{"formula": "AlB₂N₃", "sg": "Cm", "case": "P = 5 GPa", "xc": "r²SCAN+rVV10", "first-shell B bond distance (max.) [Å]": 1.477, "volume change [%]": -2.540}
{"formula": "ordered Hf₀.₂Zr₀.₈", "sg": "I4/m", "xc": "DFT (LDA)", "density of electronic states g(E) within roughly 0.2 eV on either side of the Fermi level [states/eV per atom]": 1.386}
{"formula": "wurtzite TeZn", "sg": "P6₃mc", "case": "+0.75% (101̄0) biaxial strain", "xc": "DFT-r2SCAN", "lowest optical-branch frequency at the BZ center (negative for an imaginary mode) [cm-1]": 43.31, "lattice thermal conductivity at room temperature, averaged over x, y and z [W/(m K)]": 15.42, "300 K lattice thermal conductivity (LTC) transverse to the c axis [W/(m K)]": 15.43, "phonon thermal conductivity along the c-axis at room temperature [W/(m K)]": 15.39, "directionally averaged lattice thermal conductivity at room temperature without isotope scattering [W/(m K)]": 15.99, "experimental value": "unstrained TeZn (F-43m): thermal conductivity = 0.18 W/(cm K) (300 K, lattice part), thermal conductivity = 18 W/(m K) (300 K)"}
{"formula": "GaInPSb", "sg": "I2₁2₁2₁", "xc": "r²SCAN+SOC", "cell volume per atom [Å3/atom]": 27}
{"formula": "Ag₂Cl₆PbSr", "sg": "R3̄", "case": "uniaxially strained by +0.75% along [11̄00]", "xc": "DFT-HSE06", "remark": "without LO-TO splitting", "highest phonon wavenumber at q = 0 (without LO–TO splitting) [cm-1]": 223}
{"formula": "Al₆Hf₂Y", "sg": "P6/mmm", "xc": "r²SCAN+SOC", "density of electronic states g(E) within roughly 0.2 eV on either side of the Fermi level [states/eV per atom]": 0.314}
{"formula": "Bi₂SSb", "sg": "R3̄m", "xc": "DFT-HSE06", "formation enthalpy [eV atom⁻¹]": 0.0}
{"formula": "Sn₃V", "sg": "I4/mmm", "xc": "DFT-HSE06", "magnetization M [μ_B/atom]": 0.8}
{"formula": "Al₂InNP₂", "sg": "Imm2", "case": "+1.5% (001) biaxial strain", "xc": "DFT-r2SCAN", "energy relative to the unstrained structure [meV per atom]": 3.392, "average in-plane stress (tensile positive) [GPa]": 1.994}
{"formula": "Cl₆CsV", "sg": "F4̄3m", "xc": "AM05", "cell volume per atom [Å3/atom]": 36}
{"formula": "GeRu₂Zr", "sg": "P4/mmm", "xc": "DFT-HSE06", "density of electronic states g(E) within roughly 0.4 eV on either side of the Fermi level [states/eV per atom]": 0.124, "highest Gamma-point phonon wavenumber of the calculated cell [cm-1]": 287.3}
{"formula": "NTa₂", "sg": "P6₃/mmc", "case": "fixed Re₂N cell", "xc": "DFT-HSE06", "density of electronic states g(E) within roughly 0.2 eV on either side of the Fermi level [states/eV per atom]": 0.338}
{"formula": "WC-type NNb", "case": "P = 2.5 GPa", "xc": "PET-OMAD-S (machine-learned potential)", "cell volume per atom [Å3/atom]": 11, "experimental value": "NNb (P-6m2) at ambient pressure: volume = 10.44 Å³/atom (diffraction)"}
{"formula": "LuScAu2O6", "sg": "P2/m", "xc": "DFT (LDA)", "cell volume per atom [Å3/atom]": 13}
{"formula": "orthorhombic Cu₃Ge", "case": "uniaxially strained by -1.5% along [001]", "xc": "DFT-HSE06", "theoretical bandgap [eV]": 0.0}
{"formula": "AlNbO₄", "sg": "F4̄3m", "case": "P = 4 GPa", "xc": "DFT-PBEsol", "remark": "without LO-TO splitting", "highest phonon wavenumber at q = 0 (without LO–TO splitting) [cm-1]": 1088}